Computed values

ordered CdS0.25Se0.75 (No. 6), -0.8% biaxial strain in the (001) plane by GGA-PBEsol => mean atomic volume 27.0 Å3/atom
LiKHgTe (No. 216) by GGA-PBEsol => mean atomic volume 28.0 Å3/atom
AsInO3 (Pna21) by GGA-PBEsol => mean atomic volume 12.8 Å3/atom
Mn2RuGa3 (No. 123) by r²SCAN => mean atomic volume 14.2 Å3/atom
LaPd2In (No. 166) by GGA-PBEsol => mean atomic volume 21.5 Å3/atom; vs experiment: LaPd2In (P63/mmc): volume 21.84 Å³/atom (293 K, diffraction)
HfNbCN (R3m) by r²SCAN => mean atomic volume 11.5 Å3/atom
2H-SnS2 (No. 164), -1.5% biaxial strain in the (0001) plane by DFT-LDA => mean atomic volume 21.4 Å3/atom
ZrPt5Sb (P4/mmm) by mBEEF => mean atomic volume 17.1 Å3/atom
LaPtGa3 (I4mm) by PET-OMAD-S (machine-learned potential) => mean atomic volume 19.5 Å3/atom
TiPdNiIn (No. 216) by M06-SX => mean atomic volume 15.2 Å3/atom
SiCl3 (No. 148), at 8 GPa by HSE06+D3 => mean atomic volume 21.2 Å3/atom
Ba2V2Se2OF2 (No. 139) by AM05 (remark: not the ground state) => mean atomic volume 18.1 Å3/atom
rutile NbO2 by MACE-MPA-0 (machine-learned potential) => mean atomic volume 12.2 Å3/atom; vs experiment: NbO2 (I41/a): volume 11.72 Å³/atom (diffraction)
Hf2N (No. 58) by HISS => mean atomic volume 15.3 Å3/atom
LaRhSi (No. 129) by GGA-PBEsol => mean atomic volume 20.4 Å3/atom
Al2Ga2P3As (No. 42) by GAM => mean atomic volume 21.5 Å3/atom
Zr4Cu3PdAl4 (P2/m) by HSE => mean atomic volume 16.6 Å3/atom
BaRh2Cd (R-3m) by GGA-PBEsol (remark: doubtful: it relaxed to a cell whose proportions differ from the given one's by over 8%) => mean atomic volume 24.8 Å3/atom
ScLiSSe (No. 160) by DFT-LDA => mean atomic volume 20.0 Å3/atom
Cs3LaLu2S6 (No. 8) by PET-OMat-S (machine-learned potential) => mean atomic volume 29.8 Å3/atom
Ca2CuO3 (No. 71) by WC => mean atomic volume 12.3 Å3/atom; vs experiment: volume 12.56 Å³/atom (diffraction)
AlNbO4 (No. 30) by DFT-LDA => mean atomic volume 9.8 Å3/atom
AgCuVSO3 (No. 1) by GGA-PBEsol => mean atomic volume 15.5 Å3/atom
KNa2AuSe2 (No. 58) by WC (remark: doubtful: it relaxed to a cell whose proportions differ from the given one's by over 8%) => mean atomic volume 25.5 Å3/atom
AlB3P4 (Cm), -0.8% biaxial strain in the (010) plane by GFN1-xTB (tight binding) => mean atomic volume 14.1 Å3/atom
Si2GeAl (No. 8) by HSE => mean atomic volume 16.9 Å3/atom
Zn3BN3 (No. 123) by r²SCAN => mean atomic volume 10.4 Å3/atom
Ti4ZnInN2 (No. 187) by MACE-MPA-0 (machine-learned potential) => mean atomic volume 14.0 Å3/atom
bcc V by DFT-LDA => mean atomic volume 12.5 Å3/atom; vs experiment: volume 13.85 Å³/atom (300 K, diffraction)
ZrO2 (No. 61) by PET-OMat-S (machine-learned potential) => mean atomic volume 13.6 Å3/atom; vs experiment: ZrO2 (P21/c): volume 11.73 Å³/atom (298 K, diffraction)
Na3BiS4 (I-43m) by GGA-PBEsol => mean atomic volume 22.9 Å3/atom
YB (No. 63) by GGA-PBEsol => mean atomic volume 17.8 Å3/atom